{"formula": "Hf7 N16 Sr8 W1", "sg": "C2/m", "xc": "r2SCANh", "cell volume per atom [Å³/atom]": 14}
{"formula": "Nb1 Sn2", "sg": "Fddd", "xc": "r2SCAN", "cell volume per atom [Å³/atom]": 23, "expt.": "volume 22.19 Å³/atom (diffraction)"}
{"formula": "Cd1 K2 O4 Sn1", "sg": "P2/c", "xc": "r2SCAN+rVV10", "net magnetic moment μ [Bohr magnetons per atom]": 0.0}
{"formula": "As16 Be8 Mo1 Si3 Sn4", "sg": "I4̄", "xc": "HSEsol", "maximum atomic magnetic moment μ_max [Bohr magnetons]": 1.35, "net magnetization [T]": 0.04}
{"formula": "As1 Cd1 K1", "sg": "P4/nmm", "case": "neutral Cd vacancy (V(Cd))", "xc": "r2SCAN", "ΔM_tot per vacancy [Bohr magnetons]": 0.00}
{"formula": "Se4 Te1", "sg": "Cc", "xc": "r2SCAN+D4", "heat of formation [eV/atom]": 0.1}
{"formula": "AgMg2GaTe4", "sg": "I-42m", "case": "interstitial F", "xc": "the study of a defect (r2SCAN+rVV10, against HSE06's band edges, with one trapped carrier's self-interaction removed)", "ΔH_f of the defect at E_F = E_VBM + E_g/2 in its most favorable growth limit [eV]": 0.99, "ΔE_f of the interstitial (E_F at mid-gap, μ of the pure element) [eV]": -3.84}
{"formula": "Ni2 Sn1 Ti1 (210)", "sg": "Fm3̄m", "case": "no spin", "xc": "PBEsol", "surface energy [J/m^2]": 1.9}
{"formula": "Sc8 Te1", "sg": "I4/mmm", "xc": "PBEsol", "cell volume per atom [Å³/atom]": 23}
{"formula": "Cd24 Cr1 O32 Zn7", "sg": "Cm", "xc": "r2SCAN", "heat of formation [eV/atom]": -1.3}
{"formula": "HfTi16Sn7O48", "sg": "C2/m", "xc": "r2SCANh", "theoretical SOC-corrected band gap [eV]": 3.39, "mass density [g/cm³]": 5.49, "formation energy with respect to competing phases [meV atom⁻¹]": 47}
{"formula": "Ru5Ir4", "sg": "I4/mmm", "xc": "r2SCAN", "net magnetic moment μ [Bohr magnetons per atom]": 0.0}
{"formula": "Ni1 Si3 Sr1", "sg": "I4mm", "xc": "r2SCAN", "mass density [g/cm³]": 4.50, "formation energy with respect to competing phases [meV atom⁻¹]": 15, "cohesion energy [eV/atom]": 4.53, "electronic DOS g(E_F) [per eV per atom]": 0.31}
{"formula": "alpha-tungsten disilicide", "xc": "PBEsol", "mass density [g/cm³]": 9.94, "formation energy with respect to competing phases [meV atom⁻¹]": -143, "electronic DOS g(E_F) [per eV per atom]": 0.07, "expt.": "density 9.8 g/cm³"}
{"formula": "Cu2 K2 Te4 Th1", "sg": "C2/m", "xc": "DD-r2SCANH with spin-orbit coupling", "difference between the lowest direct and fundamental band gaps (E_dir − E_g) in DD-r2SCANH [eV]": 0.00}
{"formula": "Co-åkermanite (Ca₂CoSi₂O₇)", "xc": "harmonic phonons (r2SCAN+U, with PBEsol+U's Born charges)", "lowest q = 0 optical phonon wavenumber at the r2SCAN+U level (negative for an unstable mode) [1/cm]": 47, "highest Γ-point phonon frequency without LO-TO splitting (r2SCAN+U) [1/cm]": 1028, "r2SCAN+U frequency of the lowest cell-doubling zone-boundary phonon (imaginary modes listed as negative) [1/cm]": -29, "largest imaginary phonon frequency (r2SCAN+U, reported as negative, 0 if none) [1/cm]": -29, "highest lattice vibrational frequency from r2SCAN with a Hubbard U correction [1/cm]": 1083}
{"formula": "V₂O₃ (vanadium sesquioxide)", "sg": "C2/c", "xc": "r2SCAN+U+rVV10", "mass density [g/cm³]": 4.94, "formation energy with respect to competing phases [meV atom⁻¹]": -52, "expt.": "V2O3 (R-3c): density 4.87 g/cm³ (293 K)"}
{"formula": "Cl3 Cs1 Os1 Re2 Se4", "sg": "Cc", "xc": "r2SCAN+rVV10", "modulus of rigidity (G) [GPa]": 7, "modulus of elasticity [GPa]": 20}
{"formula": "LiZnBO3", "sg": "Cc", "xc": "r2SCAN, averaged at 300 K, over all directions", "avg. m_h* [mₑ]": 2.67}
{"formula": "PbC₂O₄ (lead oxalate)", "sg": "P1̄", "xc": "r2SCAN+rVV10", "separation between the STH level and the top of the valence band [eV]": 2.30, "E_ST (hole) [eV]": 0.687}
{"formula": "MgS", "sg": "F-43m", "case": "(110) surface", "xc": "HSE06, as a correction to r2SCAN+rVV10", "HSE06 ionisation potential (IP) [eV]": 7.23, "HSE06 electron affinity [eV]": 2.50}
{"formula": "O'3-sodium nickel oxide", "xc": "HSE06", "theoretical E_g [eV]": 2.4}
{"formula": "Er1 In1 Ni4", "sg": "F4̄3m", "xc": "r2SCAN", "bulk modulus B [GPa]": 153}
{"formula": "B1 Ga1 Ta4 (211)", "sg": "P4/mcc", "xc": "r2SCAN", "electron work function [eV]": 4.5}
{"formula": "Ga2 Mg1 N4 Si1", "sg": "I4̄2m", "xc": "HSE06", "theoretical E_g [eV]": 4.0}
{"formula": "As1 Cs2 Li1 O4", "sg": "Cmc2₁", "case": "interstitial H atom (Hᵢ)", "xc": "derived from the study of a defect (r2SCAN, against HSE06's band edges), and from the study of self-trapping (r2SCAN, with the carrier's self-interaction removed)", "hole-to-proton replacement energy [eV]": -0.85}
{"formula": "UB12", "sg": "Fm-3m", "xc": "r2SCAN+rVV10", "bulk modulus B [GPa]": 234, "expt.": "bulk modulus 249 GPa"}
{"formula": "Cd1 In2 P4 Sn1", "sg": "I4̄2m", "xc": "r2SCAN", "net magnetic moment μ [Bohr magnetons per atom]": 0.0}
{"formula": "Br2 F2 Sn1", "sg": "C2/c", "xc": "HSE06", "theoretical E_g [eV]": 3.2}
{"formula": "Al1 Ga1 N2 V4", "sg": "P6̄m2", "xc": "r2SCAN", "cell volume per atom [Å³/atom]": 12}
{"formula": "Be3 Ti2 Zn1 (112̄0)", "sg": "P6₃/mmc", "xc": "r2SCAN", "electron work function [eV]": 4.7}
{"formula": "MgCl₂·H₂O", "sg": "Pnma", "xc": "r2SCAN+rVV10", "bulk modulus B [GPa]": 28}